DFT results

When hexagonal CaPtCu4 (#187) is calculated with HSE06 hybrid DFT, the atomic volume is 16 Å³ per atom. We ran MACE-MPA-0 (machine-learned potential) on tetragonal YTiS (#129) and found that its atomic volume is 21 Å³ per atom. We ran GGA-PBEsol on trigonal Ga6PAs5 (#156) and found that its atomic volume is 22 Å³ per atom. Measurements on NaInTe2 (I4/mcm) find a volume of 31.53 Å³/atom (diffraction). When tetragonal NaInTe2 (#140) is calculated with r2SCAN meta-GGA, the atomic volume is 32 Å³ per atom. When Sc3Ti3Ru2Al4 (I4/mmm) is calculated with r²SCAN+D3(BJ)-ATM, the atomic volume is 17 Å³ per atom. When LiTaOsGe (F-43m) is calculated with WC, the atomic volume is 14 Å³ per atom. We ran r2SCAN meta-GGA on Na4KH5 (R-3m) and found that its atomic volume is 15 Å³ per atom. When Cs2SnP2 (Ibam) is calculated with HSE06 hybrid DFT, the atomic volume is 38 Å³ per atom. When In4Al2AsPSb4 (C2) (at 2 GPa) is calculated with r2SCAN meta-GGA, the atomic volume is 29 Å³ per atom. When triclinic Ag2InGaSSe3 (#1) is calculated with HSE06 hybrid DFT, the atomic volume is 26 Å³ per atom. When TaAg3Zn2 (P4/mmm) is calculated with r2SCAN meta-GGA, the atomic volume is 16 Å³ per atom. When Nb2GaAl3 (R-3m) (at 3 GPa) is calculated with r2SCAN meta-GGA, the atomic volume is 15 Å³ per atom. We ran vdW-DF2 on tetragonal Rb2AgTeH (#123) and found that its atomic volume is 33 Å³ per atom. Measurements on AlPO4 (P3121) find a volume of 12.89 Å³/atom (diffraction). When high-cristobalite AlPO4 is calculated with GGA-PBEsol, the atomic volume is 18 Å³ per atom. We ran SevenNet-0 (machine-learned potential) on Sr3Ca3Pt3AgAu2 (C2) and found that its atomic volume is 27 Å³ per atom. We ran vdW-DF3-opt2 on Hg3SnS2Te2 (P3m1) (at 6 GPa) and found that its atomic volume is 28 Å³ per atom. We ran GGA-PBEsol on rhombohedral SnGe (#166) (at 0.5 GPa) and found that its atomic volume is 29 Å³ per atom. We ran PET-OMAD-S (machine-learned potential) on cubic In4Sn4Bi3Sb (#215) and found that its atomic volume is 32 Å³ per atom. When orthorhombic GaAl3N3P (#38) is calculated with vdW-DF2, the atomic volume is 14 Å³ per atom. We ran r2SCAN meta-GGA on orthorhombic Ag5Au (#47) and found that its atomic volume is 17 Å³ per atom. Measurements on unstrained VPt (P4/mmm) find a volume of 14.08 Å³/atom (diffraction). We ran MEAM (force field) on tetragonal VPt (#123) (-1% uniaxial deformation along [001]) and found that its atomic volume is 14 Å³ per atom. When orthorhombic Ti2BiAs3 (#42) is calculated with HSE06 hybrid DFT, the atomic volume is 18 Å³ per atom. We ran AM05 on tetragonal Cu2Co2PtNi (#123) (+1% equibiaxial strain in (001)) and found that its atomic volume is 12 Å³ per atom. When tetragonal Cs2SeCl4Br2 (#139) is calculated with HSE06 hybrid DFT, the atomic volume is 34 Å³ per atom.